[r²SCAN] Rh6AuIn5 (Cmmm): bulk modulus K = 176 GPa
[r²SCAN] LuRuGe (lutetium ruthenium germanide) (Pnma, No. 62): bulk modulus K = 143 GPa
[r²SCAN+rVV10] La3Au3Sb4 (I-43d): bulk modulus K = 82 GPa
[r²SCAN] bixbyite In2O3 (Ia-3): bulk modulus K = 169 GPa [experiment: bulk modulus = 184 GPa (powder, synchrotron XRD in diamond anvil cell at room temperature)]
[r²SCAN+rVV10] AgSb₄Te₇ (P3̄m1, No. 164): bulk modulus K = 33 GPa
[r²SCAN] La₂IrCuC (lanthanum iridium copper carbide) (P4/mmm, No. 123): bulk modulus K = 102 GPa
[r²SCAN] Sc₅Ir₄Cu intermetallic (P4/mmm, No. 123): bulk modulus K = 154 GPa
[r²SCAN] Sr3Ir4Zn2 (C2/m): bulk modulus K = 90 GPa
[r²SCAN] Ca₃ScNi₈ intermetallic (R3m, No. 160): bulk modulus K = 112 GPa
[r²SCAN] LaMg₉Al₃ intermetallic (C2/m, No. 12): bulk modulus K = 49 GPa
[r²SCAN+rVV10] BeTe (beryllium telluride) (R3̄m, No. 166): bulk modulus K = 29 GPa [experiment: BeTe (F-43m): bulk modulus = 66.8 GPa]
[r²SCAN] Pd₇Au₂ intermetallic (P3̄1m, No. 162): bulk modulus K = 177 GPa